DFT results

black orthorhombic cesium lead iodide; DFT-r2SCAN; lattice constant a: 10.68 Å; lattice constant b: 4.849 Å; lattice constant c: 18.02 Å; density: 5.132 g/cm³; mean distance to the nearest neighbour: 3.337 Å; mean distance from I to its nearest neighbour: 3.217 Å [observed: a = 10.45, b = 4.796, c = 17.76 Å (single crystal, 295 K, single-crystal X-ray diffraction, on the paper's own axes)]
In2Ga2S3Se3(100) (C2), 19.0 Å thin film; mBEEF; electron affinity: 5.53 eV
In6NPAs4 (C2); DFT-HSE06; computed gap between filled and empty levels: 0.132 eV
InGa4P4Sb(100) (Imm2), 6.0 Å thin film; DFT-r2SCAN; ionization potential: 5.42 eV